DFT results

When the (11-20) surface of InAlPSb (R3m) (10.5 Å film) is calculated with DFT (LDA), the valence band maximum below the vacuum level is 4.91 eV.

We ran rigid-ion Morse (force field) on ZrGeO4 (P21/c) and found that its average volume per atom is 11.0 Å3/atom. Experiment gives ZrGeO4 (I41/a) a volume of 10.41 Å³/atom (diffraction).

We ran r²SCAN+D3(BJ) on Ag incorporated on the Cd sublattice in monoclinic CdZn$_{4}$SeTe$_{4}$ (Cm) (1 in 5) (remark: doubtful: it includes the strain energy of another functional's geometry) and found that its substitutional energy is 1.56 eV.

When a neutral Zn-on-Ca antisite defect in tetragonal Ca$_{2}$AgZn$_{4}$Ge$_{3}$ (P$\bar{4}$m2) (30-atom cell) is calculated with DFT-r2SCAN, the average outward displacement of the defect's nearest neighbors is -0.007 Å and the max. displacement of host atoms is 0.151 Å.